First-principles data

Task: estimate the MACE-MPA-0 (machine-learned potential) result for V substituting for W in WMoGe2Si2 (space group P4mm) (1 in 4).
Answer: substitution energy -0.56 eV

Task: estimate the GGA-PBE result for the (010) surface of NbPt2 (space group Immm) (6.0 Å film).
Answer: mean distance to the nearest neighbour 2.770 Å, distance between the film's outermost nuclei 3.898 Å and shortest distance between two atoms 2.727 Å

Task: estimate the LDA result for rhombohedral SnSb2Te4 (space group R-3m).
Answer: volume 31.2 Å³/atom
In the lab, it shows a volume of 31.94 Å³/atom (diffraction).

Task: estimate the GGA-PBEsol result for a neutral H interstitial in wurtzite AlN (space group P63mc) (36-atom cell, N-rich) (remark: doubtful: it includes the strain energy of another functional's geometry).
Answer: formation energy 2.61 eV